{"compound": "B2 AuCd", "space_group": "Pm-3m, #221", "method": "PBEsol", "K0 [GPa]": 117}
{"compound": "rhombohedral B2HfMgO6", "space_group": "R-3, #148", "method": "PBE", "ΔEf [eV atom⁻¹]": -2.8}
{"compound": "ZnCdNi4O8", "space_group": "F-43m", "method": "LDA", "volume per atom [Å^3/atom]": 10}
{"compound": "HfTa3O8", "space_group": "P4/mmm", "method": "PBE", "remark": "doubtful", "electronic density of states near the Fermi level (within about 0.4 eV) [states/eV per atom]": 0.748}
{"compound": "MgCdZn2Se4", "space_group": "Cm", "method": "MACE-MPA-0 (machine-learned potential)", "remark": "without LO-TO splitting", "ω_max(Γ) [1/cm]": 267}
{"compound": "hexagonal N2NbSY", "space_group": "P-6m2, #187", "system": "under uniaxial strain of -0.5% in the [0001] direction", "method": "MACE-MPA-0 (machine-learned potential)", "ΔE vs. the undeformed cell [meV/atom]": 0.190, "σ_uniaxial (tensile > 0) [GPa]": -0.797}
{"compound": "CsLi2FeO3", "space_group": "Pmmn", "method": "r2SCAN", "maximum local spin moment [μB]": 3.910}
{"compound": "tetragonal hafnium silicate (HfSiO4)", "space_group": "I41md, #109", "system": "P = 15 GPa", "observed": "HfSiO4 (I41/amd) at ambient pressure: volume = 10.73 Å³/atom (diffraction)", "method": "r2SCAN", "volume per atom [Å^3/atom]": 10}